{"formula": "Na2UTiO6 (sodium uranium titanium oxide)", "sg": "No. 146", "xc": "r2SCAN", "volume [Å³ per atom]": 13.4}
{"formula": "HoYO2Br2", "sg": "P4/n", "xc": "r²SCAN+rVV10", "volume [Å³ per atom]": 21.7}
{"formula": "boron trioxide (B2O3)", "sg": "No. 9", "experimental value": "B2O3 (P3121): volume 9.05 Å³/atom (diffraction)", "xc": "r2SCAN", "volume [Å³ per atom]": 11.6}
{"formula": "Cs3HgI5 (cesium mercury iodide)", "sg": "No. 140", "xc": "PBE", "volume [Å³ per atom]": 52.7}
{"formula": "Ba3Au", "sg": "P63/mmc", "xc": "r2SCAN", "volume [Å³ per atom]": 55.0}
{"formula": "Ra2ScNbO6 (radium scandium niobium oxide)", "sg": "No. 38", "xc": "r2SCAN", "volume [Å³ per atom]": 14.8}
{"formula": "NiMnO3", "sg": "R3c", "xc": "r²SCAN+U", "volume [Å³ per atom]": 9.4}
{"formula": "Ca2MgP2 (calcium magnesium phosphide)", "sg": "No. 59", "xc": "r2SCAN", "volume [Å³ per atom]": 23.3}